## ZrO2 (P42/nmc), (100) surface, 9.1 Å film
vdW-DF-cx results
EA: 2.33 eV
measured: ZrO2 (phase not stated): electron affinity 2.07 eV

## 3C-SiC, substitutional In on the Si site (In$_{\mathrm{Si}}$), 1 out of 16
PBEsol results
remark: doubtful
net spin magnetisation per cell: 0.261 μ_B
maximum spin magnetic moment on a single atom: 0.019 μ_B

## tetragonal Na$_{3}$AsSe$_{4}$(100) slab (P-42$_{1}$c, No. 114), 18.6 Å thick layer
LDA results
theoretical E$_{gap}$: 0.54 eV

## B1 PbTe(001) slab, 13.1 Å thick layer
HSE06 results
theoretical minimum vertical band gap: 1.633 eV
measured: bulk PbTe (rocksalt, Fm-3m): smallest direct gap 0.32 eV (300 K)

## trigonal In$_{3}$P$_{2}$As (P3m1, No. 156), neutral As-on-In antisite (As$_{\mathrm{In}}$) (next to 3 As and 1 P), supercell of 24 atoms
PBEsol results
mean outward relaxation of the nearest neighbours around the defect: -0.022 Å
largest host-atom relaxation distance: 0.026 Å

## rhombohedral Fe$_{2}$CoPt$_{3}$Ni$_{2}$ (R3m, No. 160)
PET-OMat-S (machine-learned potential) results
C$_{44}$: 60.60 GPa
highest phonon frequency at q = 0 for the cell used in the calculation: 272.6 cm^-1

## cubic Rb$_{4}$MoS$_{4}$ (P-43m, No. 215)
PBEsol results
total magnetic moment per atom: 0.22 μB/atom

## Pb4TeS3 (Pm-3m)
PET-OMAD-S (machine-learned potential) results
bulk elastic modulus: 50 GPa

## trigonal AlBN$_{2}$(11-20) slab (P3m1, No. 156), 7.1 Å thick layer
LDA results
theoretical E$_{gap}$: 2.45 eV

## Pb2SSe (R-3m)
PBE results
ΔE$_{f}$: -0.55 eV/atom

## trigonal Zr$_{4}$Al$_{2}$CS (P-3m1, No. 164), substitutional B on the C site (B$_{\mathrm{C}}$), 1 out of 4
PET-OMAD-S (machine-learned potential) results
substitution energy: 1.23 eV

## Li, (11-20) slab, approx. thickness 8 Å, Sc instead of the outermost Li
r2SCAN results
mean density of states in a window of roughly ±0.2 eV centred on E$_{F}$: 1.672 states/eV per atom

## cubic AlAs, neutral vacancy on the Al sublattice (V$_{\mathrm{Al}}$), 32-atom simulation cell, As-rich chemical potentials
PET-OMat-S (machine-learned potential) results
ΔE$_{f}$: 3.20 eV

## PbSn4 (I-4m2), (100) surface, 7.0 Å film
r2SCAN+SOC results
workfunction: 4.21 eV

## K2S (Fm-3m)
LDA results
atomic volume: 30.7 Å^3/atom
measured: volume 33.65 Å³/atom (diffraction)

## monoclinic TiTaSi$_{4}$ (P2/c, No. 13)
PET-OMAD-S (machine-learned potential) results
atomic volume: 14.1 Å^3/atom